Computed values

Task: estimate the rVV10 result for ordered In₀.₅Al₀.₅P [#115] (under biaxial strain of -1% in the (001) plane).
Answer: average volume per atom 23.5 Å3/atom

Q: What does MACE-MPA-0 (machine-learned potential) give for Mg3Be3Zn2S8 [C2/m] (at 4 GPa)?
A: The average volume per atom is 16.2 Å3/atom.

Q: What does r²SCAN give for alpha-PbO2-type stannic oxide (-2.25% [100] uniaxial strain, lateral dimensions fixed)?
A: The E_strain is 5.297 meV/atom and the longitudinal stress in uniaxial tension (+) or compression (−) is -6.397 GPa.

Task: estimate the DFT-LDA result for SnTiSr₂O₆ [#99] (under biaxial strain of +1.5% in the (001) plane) (remark: doubtful).
Answer: electron effective mass 2.97 mₑ

Task: estimate the GGA-PBEsol result for Ti₃Ta₄C₇ [#8].
Answer: shortest center-to-vertex distance in the C coordination polyhedron 2.140 Å and maximum first-shell bond length around carbon 2.234 Å

Q: What does GGA-PBE give for ordered Hf₀.₇₅Zr₀.₂₅O₂ [#111]?
A: The electron effective mass is 0.94 mₑ.

Measurements on ScN (Fm-3m) find an electronic permittivity of 8.3 (film, spectroscopic ellipsometry) and a refractive index of 2.46.
Q: What does r²SCAN give for h-ScN [P63/mmc]?
A: The lowest optical phonon frequency at Γ (imaginary shown as negative) is 260.9 cm^-1, the relative permittivity ε_r (electronic contribution, averaged over directions) is 6.968 and the mean long-wavelength refractive index is 2.640.

Task: estimate the AM05 result for Hf5ZrN6 [P-6m2] (at 16 GPa).
Answer: theoretical energy band gap 0.00 eV

In experiments on SiO2 (P3121), the band gap is 9.0 eV (quartz, approximate).
Task: estimate the HSE06@PBE result for α-quartz silicon dioxide.
Answer: theoretical energy band gap 7.80 eV

Task: estimate the rev-vdW-DF2 result for Sn₃CdO₄ [#99].
Answer: average volume per atom 18.0 Å3/atom

Task: estimate the GGA-PBE result for Ti₃Nb₂N₅ [#71] (using the Hf₂Ti₃N₅ cell parameters).
Answer: near-Fermi-level density of states (DOS, window half-width ≈ 0.2 eV) 0.493 states/eV per atom

Task: estimate the HSE result for TaPb₂ScO₆ [#25] (ordering with Pmm2 symmetry, 67% of pairs unlike).
Answer: theoretical energy band gap 3.65 eV

In the lab, unstrained GaP (F-43m) shows a smallest direct gap of 2.9 eV (extrapolated to 0 K, photoconductivity).
Q: What does HSE06@PBE give for GaP (gallium(III) phosphide) [#166] (under biaxial strain of -0.8% in the (101̄0) plane)?
A: The theoretical lowest direct band-gap energy E_dir is 1.792 eV.

Measurements on InGaP2 (alloy, F-43m) find a highest zone-centre phonon of 372 cm⁻¹ (infrared transmission).
Task: estimate the GGA-PBE result for InGaP2 [Pmn21] (remark: without LO-TO splitting).
Answer: highest-frequency Γ mode without LO–TO splitting 351 cm^-1

Task: estimate the r²SCAN result for WTaTe₈ [#89] (uniaxial strain ε = -0.5% along [001]).
Answer: near-Fermi-level density of states (DOS, window half-width ≈ 0.2 eV) 0.308 states/eV per atom

When Te (P3221) is measured, the volume is 34.00 Å³/atom (diffraction).
Q: What does PET-MAD-S 1.6 (machine-learned potential) give for trigonal Te [P3221] (remark: doubtful: it relaxed to a cell whose proportions differ from the given one's by over 8%)?
A: The average volume per atom is 36.5 Å3/atom.